[RPBE+SOC] Sn4Ge3 in C2/m, at 4 GPa (remark: doubtful): average DOS within approximately ±0.2 eV of the Fermi level = 0.465 states/eV per atom
[SCAN] Nb4C2PS in P-6m2, +2.4% biaxial strain in the (0001) plane, other dimensions held: average DOS within approximately ±0.2 eV of the Fermi level = 0.381 states/eV per atom
[DFT (PBE)] Fe3Pt2 in I4/mmm: average DOS within approximately ±0.2 eV of the Fermi level = 0.783 states/eV per atom, spin polarisation of the electronic states near the Fermi level = -48.48 %, maximum local spin moment = 2.886 μB
[DFT (PBEsol)] Zr2AlAgO6 in P4/mmm, at the lattice parameters of AgAlTi2O6 (remark: doubtful: the average over energy may be far from the value at the Fermi level itself, and can even change the other way): average DOS within approximately ±0.2 eV of the Fermi level = 0.169 states/eV per atom
[r2SCAN meta-GGA] cubic ZrO: average DOS within approximately ±0.2 eV of the Fermi level = 0.470 states/eV per atom
[DFT (PBEsol)] NaCl-type SnSb, (001) biaxial strain, ε = +0.8%: average DOS within approximately ±0.2 eV of the Fermi level = 0.456 states/eV per atom, avg. Fermi velocity vF = 13.40 10⁵ m/s, E_strain = 1.758 meV/atom, average in-plane normal stress (+ tensile, − compressive) = 1.204 GPa
[DFT (PBE)] VPtNa2O4 in C2/m (remark: doubtful): average DOS within approximately ±0.2 eV of the Fermi level = 0.393 states/eV per atom
[DFT (PBE)] rock-salt ZrN in Fm-3m: average DOS within approximately ±0.2 eV of the Fermi level = 0.342 states/eV per atom, avg. Fermi velocity vF = 9.987 10⁵ m/s, orientationally averaged unscreened plasma frequency = 8.688 eV, product of resistivity and electron mean free path, averaged over directions = 6.753 10⁻¹⁶ Ω m²; vs experiment: ZrN (Fm-3m): plasma energy = 8.08 eV (film, Drude-Lorentz fit to a published dielectric function)
[PBE+D4] CuGaSSe in P3m1: average DOS within approximately ±0.2 eV of the Fermi level = 0.507 states/eV per atom
[r2SCAN+D3(BJ)] MgPb in P4/mmm, +3.6% biaxial strain in the (001) plane (remark: doubtful: it relaxed to a cell whose proportions differ from the given one's by over 8%): average DOS within approximately ±0.2 eV of the Fermi level = 0.393 states/eV per atom, avg. Fermi velocity vF = 13.41 10⁵ m/s, E_strain = 15.31 meV/atom, average in-plane normal stress (+ tensile, − compressive) = 1.651 GPa
[DFT (PBEsol)] PtMg2Li in Fm-3m, (001) biaxial strain, ε = +1%: average DOS within approximately ±0.2 eV of the Fermi level = 0.366 states/eV per atom, avg. Fermi velocity vF = 8.111 10⁵ m/s, E_strain = 0.654 meV/atom, average in-plane normal stress (+ tensile, − compressive) = 0.765 GPa
[r2SCAN meta-GGA] VTa3C4 in Pmmm: average DOS within approximately ±0.2 eV of the Fermi level = 0.382 states/eV per atom